{"formula": "Y2In2S", "sg": "R-3m", "case": "-1% isotropic strain within the (0001) plane", "xc": "HSE12s+SOC", "DOS within ~0.2 eV of EF [states/eV per atom]": 0.491, "E(ε) − E(0) [meV/atom]": 1.503, "mean in-plane stress (negative in compression) [GPa]": -0.935}
{"formula": "Ta3TiC2Sn2", "sg": "P3m1", "xc": "HSE06 hybrid DFT", "DOS within ~0.2 eV of EF [states/eV per atom]": 0.336}
{"formula": "TiCuZnGa", "sg": "Pmmm", "case": "with the lattice vectors of TiAuZnGa", "xc": "DFT (PBEsol)", "DOS within ~0.2 eV of EF [states/eV per atom]": 0.758, "average Fermi velocity [10⁵ m/s]": 3.548, "direction-averaged Drude plasma frequency [eV]": 4.543, "bulk resistivity × MFP, directional mean [10⁻¹⁶ Ω m²]": 9.944}
{"formula": "Cu3PSe4", "sg": "P-43m", "case": "-1% biaxial strain in the (001) plane", "xc": "SCAN", "DOS within ~0.2 eV of EF [states/eV per atom]": 0.297}
{"formula": "Co2IrZn", "sg": "P4/mmm", "xc": "DFT (PBEsol)", "DOS within ~0.2 eV of EF [states/eV per atom]": 1.572, "average Fermi velocity [10⁵ m/s]": 2.108, "degree of spin polarisation around EF [%]": -65.26, "Hill-averaged shear modulus GH [GPa]": 70.80, "Young's modulus (Voigt–Reuss–Hill average) [GPa]": 191.7, "second-order elastic constant C11 [GPa]": 285.7}
{"formula": "Ag3Ge", "sg": "Pm-3m", "xc": "HSE12s", "DOS within ~0.2 eV of EF [states/eV per atom]": 0.277, "average Fermi velocity [10⁵ m/s]": 12.51}
{"formula": "Sc2GaP", "sg": "R-3m", "xc": "DFT (PBEsol)", "DOS within ~0.2 eV of EF [states/eV per atom]": 0.445, "average Fermi velocity [10⁵ m/s]": 5.096, "Hill-averaged shear modulus GH [GPa]": 35.51, "Young's modulus (Voigt–Reuss–Hill average) [GPa]": 92.61, "second-order elastic constant C11 [GPa]": 139.4, "second-order elastic constant C12 [GPa]": 42.35}
{"formula": "HfZrS2Te2", "sg": "P-3m1", "case": "+0.5% biaxial strain in the (0001) plane", "xc": "r2SCAN+rVV10", "DOS within ~0.2 eV of EF [states/eV per atom]": 0.268, "E(ε) − E(0) [meV/atom]": 0.579, "mean in-plane stress (negative in compression) [GPa]": 0.618}
{"formula": "Hf3VC4", "sg": "I4/mmm", "case": "with the lattice vectors of Hf3TaC4", "xc": "WC", "DOS within ~0.2 eV of EF [states/eV per atom]": 0.385}
{"formula": "MoOBr2I2", "sg": "C2/m", "case": "+1.5% biaxial (001) strain at constant perpendicular cell length", "xc": "r2SCAN+rVV10", "DOS within ~0.2 eV of EF [states/eV per atom]": 0.237, "E(ε) − E(0) [meV/atom]": 5.137, "mean in-plane stress (negative in compression) [GPa]": 1.930}
{"formula": "NbTiCN", "sg": "P-6m2", "xc": "DFT (PBEsol)", "DOS within ~0.2 eV of EF [states/eV per atom]": 0.447, "Hill-averaged shear modulus GH [GPa]": 177.8, "Young's modulus (Voigt–Reuss–Hill average) [GPa]": 441.3, "second-order elastic constant C11 [GPa]": 505.8, "second-order elastic constant C12 [GPa]": 124.1, "second-order elastic constant C13 [GPa]": 170.6, "measured": "NbTiCN (alloy, Fm-3m): Young's modulus 460 GPa (sound velocity)"}
{"formula": "WPt3", "sg": "Pm-3m", "xc": "HSE03", "DOS within ~0.2 eV of EF [states/eV per atom]": 1.372, "average Fermi velocity [10⁵ m/s]": 3.067}
{"formula": "Ti4Ga3Hg", "sg": "I4/mmm", "case": "with the lattice vectors of Ti4Cu3Hg", "xc": "DFT-LDA", "DOS within ~0.2 eV of EF [states/eV per atom]": 0.747}
{"formula": "Ta2V2WCr", "sg": "P4mm", "xc": "r2SCAN meta-GGA", "DOS within ~0.2 eV of EF [states/eV per atom]": 1.115}
{"formula": "TaPt2", "sg": "I4/mmm", "xc": "r2SCAN+SOC", "DOS within ~0.2 eV of EF [states/eV per atom]": 0.395, "average Fermi velocity [10⁵ m/s]": 5.144}
{"formula": "Nb2Si", "sg": "P63/mmc", "xc": "DFT-LDA", "DOS within ~0.2 eV of EF [states/eV per atom]": 0.828}
{"formula": "FeNi2Se4", "sg": "C2/m", "xc": "DFT (PBEsol)", "remark": "doubtful: it relaxed to a cell whose proportions differ from the given one's by over 8%", "DOS within ~0.2 eV of EF [states/eV per atom]": 0.765, "degree of spin polarisation around EF [%]": -20.92, "maximum site-projected spin moment [μ_B]": 0.657}
{"formula": "CsO3", "sg": "P21", "case": "with the lattice vectors of RbO3", "xc": "r2SCAN+rVV10", "DOS within ~0.2 eV of EF [states/eV per atom]": 0.928}
{"formula": "YHf2N3", "sg": "P-3m1", "case": "-1% uniaxial strain parallel to [0001]", "xc": "DFT (PBEsol)", "DOS within ~0.2 eV of EF [states/eV per atom]": 0.245, "E(ε) − E(0) [meV/atom]": 1.410, "uniaxial tensile stress (negative in compression) [GPa]": -3.759}
{"formula": "Mn2FeAl", "sg": "P4/mmm", "case": "with the lattice vectors of Mn2FeGa", "xc": "WC", "DOS within ~0.2 eV of EF [states/eV per atom]": 0.807, "average Fermi velocity [10⁵ m/s]": 2.601, "degree of spin polarisation around EF [%]": 6.00, "maximum site-projected spin moment [μ_B]": 1.887}
{"formula": "SrMgAg2In2", "sg": "P-3m1", "case": "sheared by +4.5% between the [1-100] and [0001] axes", "xc": "HSE06 hybrid DFT", "DOS within ~0.2 eV of EF [states/eV per atom]": 0.372, "E(ε) − E(0) [meV/atom]": 2.583, "τ [GPa]": 0.722}
{"formula": "V5Mo", "sg": "P4/mmm", "xc": "r2SCAN+SOC", "DOS within ~0.2 eV of EF [states/eV per atom]": 1.409}
{"formula": "LaAgIn2", "sg": "R3m", "case": "with the lattice vectors of SrAgIn2", "xc": "WC", "DOS within ~0.2 eV of EF [states/eV per atom]": 0.701, "average Fermi velocity [10⁵ m/s]": 3.491}
{"formula": "D03 Fe3Ge", "case": "-2.4% uniaxial strain parallel to [111]", "xc": "DFT (PBEsol)", "DOS within ~0.2 eV of EF [states/eV per atom]": 0.767, "average Fermi velocity [10⁵ m/s]": 2.610, "degree of spin polarisation around EF [%]": -16.36, "maximum site-projected spin moment [μ_B]": 2.544, "E(ε) − E(0) [meV/atom]": 8.004, "uniaxial tensile stress (negative in compression) [GPa]": -9.947, "measured": "unstrained Fe3Ge (Pm-3m): ordered moment 2.2 μB (for Fe, magnetization and Mossbauer spectroscopy)"}